PBEsol run on B5GaIn2N8 in Pm (remark: doubtful) finished: mean high-frequency relative permittivity = 6.305, static refractive index n(0) averaged over directions = 2.511
PBEsol run on half-Heusler LiMgP finished: mean high-frequency relative permittivity = 7.018, static refractive index n(0) averaged over directions = 2.649, birefringence Δn (n_e − n_o) = 0.000
PBEsol run on Hf3O8Ti in I-42m finished: mean high-frequency relative permittivity = 5.468, static refractive index n(0) averaged over directions = 2.338, birefringence Δn (n_e − n_o) = -0.132
PBE run on HfGeO4 in Cmmm finished: mean high-frequency relative permittivity = 4.708, static refractive index n(0) averaged over directions = 2.170
PBE run on K4IBr2Cl in I4/mmm finished: mean high-frequency relative permittivity = 2.948, static refractive index n(0) averaged over directions = 1.717, birefringence Δn (n_e − n_o) = -0.008
LDA run on rock-salt lithium chloride in Fm-3m finished: mean high-frequency relative permittivity = 3.063, static refractive index n(0) averaged over directions = 1.750, birefringence Δn (n_e − n_o) = 0.000; vs experiment: electronic permittivity 2.7 (NaCl type, infrared reflectivity oscillator fit), refractive index 1.662 (at 589.3 nm, immersion method)
PBE run on Ba3HfTi2O9 in P-3m1 finished: mean high-frequency relative permittivity = 5.873, static refractive index n(0) averaged over directions = 2.423, birefringence Δn (n_e − n_o) = -0.010
PBE run on BrClH2Sr2 in P4mm finished: mean high-frequency relative permittivity = 3.658, static refractive index n(0) averaged over directions = 1.913, birefringence Δn (n_e − n_o) = -0.007
LDA run on perovskite barium stannate (remark: doubtful) finished: mean high-frequency relative permittivity = 4.819, static refractive index n(0) averaged over directions = 2.195; vs experiment: electronic permittivity 4.3 (cubic perovskite, single crystal, 300 K, spectroscopic ellipsometry), refractive index 1.92 (cubic perovskite, single crystal, at 1800 nm)
PBEsol run on SnSiGe2O8 in P-1 finished: mean high-frequency relative permittivity = 4.242, static refractive index n(0) averaged over directions = 2.060
PBEsol run on lithium metasilicate in Cmc2_1 finished: mean high-frequency relative permittivity = 2.722, static refractive index n(0) averaged over directions = 1.650; vs experiment: refractive index 1.611 (at 589 nm, greatest principal value, quoted from Merwin in Kracek)
PBE run on cubic perovskite potassium niobate finished: mean high-frequency relative permittivity = 6.498, static refractive index n(0) averaged over directions = 2.549, birefringence Δn (n_e − n_o) = 0.000; vs experiment: electronic permittivity 4.69; KNbO3 (Amm2): refractive index 2.3, size of the birefringence 0.1478 (single crystal)
PBEsol run on Na2H6SeSO10 in P1 finished: mean high-frequency relative permittivity = 2.334, static refractive index n(0) averaged over directions = 1.528
PBEsol run on ZrTiO4 in P21/m finished: mean high-frequency relative permittivity = 6.122, static refractive index n(0) averaged over directions = 2.474; vs experiment: ZrTiO4 (Pbcn): refractive index 2.2 (film, at 500 nm)
LDA run on O6Sr2TiZr in Fm-3m finished: mean high-frequency relative permittivity = 5.343, static refractive index n(0) averaged over directions = 2.312, birefringence Δn (n_e − n_o) = 0.000
PBEsol run on BeCdTe3Zn in Cc finished: mean high-frequency relative permittivity = 8.528, static refractive index n(0) averaged over directions = 2.920